- rock-salt PbTe in Fm-3m: PET-OMat-S (machine-learned potential) average volume per atom 35 Å^3/atom; vs observed: volume = 33.73 Å³/atom (diffraction)
- sodium silver iron oxide Na3Ag3FeO4 in P6_3mc: PBE+U average volume per atom 18 Å^3/atom
- gallium(III) antimonide-I, biaxial ε∥ = -2%, (001) plane: SevenNet-l3i5 (machine-learned potential) (remark: without LO-TO splitting) ω_max(Γ) 181 1/cm; vs observed: unstrained GaSb (zinc blende, F-43m): highest zone-centre phonon = 225.6 cm⁻¹ (Raman scattering)
- rhombohedral bismuth iron oxide in R3c: r2SCAN (remark: doubtful: it includes the strain energy of another functional's geometry) formation energy per atom -1.5 eV per atom